{"formula": "LaSeS", "sg": "P21/c", "xc": "evGW0", "calculated band-gap energy [eV]": 0.61}
{"formula": "CaIn2S4", "sg": "Imma", "xc": "HSE06 hybrid DFT", "calculated band-gap energy [eV]": 1.38, "experiment": "CaIn2S4 (Fd-3m): optical gap = 2.03 eV (powder, direct, hydrothermal microspheres, UV-Vis DRS Tauc plot)"}
{"formula": "HgI3Na", "sg": "C2/c", "xc": "HSE06 hybrid DFT", "calculated band-gap energy [eV]": 2.52}
{"formula": "Ga2O6Sr3", "sg": "R-3m", "xc": "r2SCAN meta-GGA", "calculated band-gap energy [eV]": 3.44}
{"formula": "scandium disilicide", "sg": "I41/amd", "xc": "r2SCAN meta-GGA", "calculated band-gap energy [eV]": 0.00}
{"formula": "BaH6NaRh", "sg": "F-43m", "xc": "evGW0", "calculated band-gap energy [eV]": 5.24}
{"formula": "Hf15NiO32", "sg": "P1", "xc": "HSE06 hybrid DFT", "calculated band-gap energy [eV]": 2.64}
{"formula": "Hf3Li4S8", "sg": "R-3m", "xc": "HSE06 hybrid DFT", "calculated band-gap energy [eV]": 1.53}
{"formula": "lithium tellurate", "sg": "P4122", "xc": "HSE06 hybrid DFT", "calculated band-gap energy [eV]": 4.43}
{"formula": "P2Sr", "sg": "P21/c", "xc": "G0W0 with spin-orbit coupling", "calculated band-gap energy [eV]": 1.73, "experiment": "band gap = 1.3 eV (UV-vis spectroscopy)"}
{"formula": "MgZn3O4", "sg": "Pmn21", "xc": "r2SCAN+rVV10", "calculated band-gap energy [eV]": 1.91, "experiment": "Mg0.25Zn0.75O (alloy, wurtzite, P63mc): band gap = 3.8 eV (film, 300 K, optical absorption)"}
{"formula": "O11Sr4Ti4", "sg": "Amm2", "xc": "r2SCAN meta-GGA", "calculated band-gap energy [eV]": 0.00}
{"formula": "Fe6Ge6Zr", "sg": "P6/mmm", "xc": "r2SCAN meta-GGA", "calculated band-gap energy [eV]": 0.00}
{"formula": "InNbO3", "sg": "I41md", "case": "treated as non-magnetic", "xc": "HSE06 hybrid DFT", "calculated band-gap energy [eV]": 0.42}
{"formula": "GaGeO3", "sg": "P-31m", "xc": "an optimally tuned hybrid with spin-orbit coupling", "calculated band-gap energy [eV]": 4.82}
{"formula": "AsBi3S3", "sg": "P21/m", "xc": "r2SCAN meta-GGA", "calculated band-gap energy [eV]": 0.72}
{"formula": "Cd16Hg16O31Se", "sg": "Cm", "xc": "r2SCANh", "calculated band-gap energy [eV]": 1.64}
{"formula": "Al2GeO5", "sg": "Cmcm", "xc": "HSE06 hybrid DFT", "calculated band-gap energy [eV]": 6.02}
{"formula": "HfO56Ti7V16", "sg": "R-3", "xc": "HSE06 hybrid DFT", "calculated band-gap energy [eV]": 3.55}
{"formula": "Mg2N3V", "sg": "Cc", "xc": "HSE06 hybrid DFT", "calculated band-gap energy [eV]": 2.73}
{"formula": "Cd3MgSe4", "sg": "P-43m", "xc": "HSE06+D3", "calculated band-gap energy [eV]": 2.12}
{"formula": "La3O6Y", "sg": "R-3", "xc": "HSE06 hybrid DFT", "calculated band-gap energy [eV]": 5.41}
{"formula": "Ge26SiTe27", "sg": "Fm-3m", "case": "no spin", "xc": "HSEsol", "calculated band-gap energy [eV]": 0.35}
{"formula": "KLaSe4", "sg": "P4/nbm", "xc": "HSE06 hybrid DFT", "calculated band-gap energy [eV]": 1.59}